Formula	Symmetry	System	experimental value	Functional	Remark	Result
NaTlCu₂Te₂	#164	-	-	DFT (PBEsol)	-	frequency of the lowest Γ-point optical mode (negative values denote imaginary frequencies) 38.21 cm⁻¹
Zr₃Ir₆Fe₂Co	#12	-	-	DFT-LDA	-	magnetic moment per atom 0.29 Bohr magnetons per atom
SrO₃	#41	at the lattice parameters of CaO₃	-	DD-r2SCANH	-	calculated smallest direct gap 6.441 eV
SnHg3Se2Te2	Fmm2	-	-	DFT (r2SCAN)	without LO-TO splitting	highest optical phonon frequency at Γ 131 cm⁻¹
LiSn₂Cl₅	#1	-	-	DFT (PBEsol)	-	B0 12 GPa
Ca₃La₃AsP₂S₃	#8	-	-	hybrid DFT (HSE06)	-	calculated energy band gap 1.39 eV
Cr₂CSn	#194	-	-	SevenNet-0 (machine-learned potential)	without LO-TO splitting	highest optical phonon frequency at Γ 573 cm⁻¹
Mg3Ca	Fm-3m	on the lattice of Mg3La	-	rSCAN	-	calculated energy band gap 0.00 eV
BaCu2TiTe3Se	P1	-	-	M08-HX	-	calculated energy band gap 3.92 eV
1T-tin disulfide	-	-	SnS2 (P-3m1): thermal conductivity = 3.45 W/(m K) (nanostructure, 16 nm, in the basal plane, 295 K, microfabricated thermoelectric measurement platform)	rev-vdW-DF2	doubtful: two programs disagree under rev-vdW-DF2	κL along the c axis at room temperature 2.148 W m⁻¹ K⁻¹
CaInGeH	#156	-	-	DFT (PBEsol)	-	c33 56.69 GPa; c44 30.26 GPa; Voigt-Reuss-Hill Poisson ratio ν_VRH 0.226; longitudinal sound velocity vl (polycrystalline) 4.308 km/s; aggregate shear-wave velocity VS 2.562 km/s; Debye temperature derived from elastic moduli 313.6 K
V3W2Al	P4/mmm	-	-	DFT (r2SCAN)	-	average volume per atom 14.4 Å³ per atom